Computed values

formula, symmetry, case, experiment, theory, remark, result
orthorhombic ScFeSe3, "Fmm2, #42", -, -, r²SCAN+rVV10, -, calculated lowest direct bandgap 0.66 eV
Ba2LaSc2AlO8, Pmc21, -, -, DFT-HSE06, -, calculated lowest direct bandgap 5.00 eV
rhombohedral Zr3CsF13 (10-14) surface, "R-3m, #166", -, -, r²SCAN+rVV10, -, surface energy γ 0.41 J m-2
Bi2O3, Fdd2, -, Bi2O3 (P-421c): volume 16.88 Å³/atom (diffraction), DFT-r2SCAN, -, mean atomic volume 17.6 Å³/atom
Zr4V3CrAs4, P21/m, (201) surface, -, DFT-r2SCAN, -, vacuum work function 3.56 eV
orthorhombic Ni2CoB2, "Pnnm, #58", -, -, DFT-r2SCAN, -, crystallographic density D_x 7.92 g cm⁻³; atomization energy per atom 5.55 eV per atom; D(E_F) 0.467 per eV per atom
tetragonal Hg2V5Nb, "P-4m2, #115", -, -, DFT-r2SCAN, the magnetic order is undecided, magnetic moment per atom 0.17 Bohr magnetons per atom
GdGaO2, R-3m, -, -, DFT-r2SCAN, -, crystallographic density D_x 6.72 g cm⁻³; signed distance to the hull of all other phases (positive above) 105 meV atom⁻¹; atomization energy per atom 5.82 eV per atom; D(E_F) 0.08 per eV per atom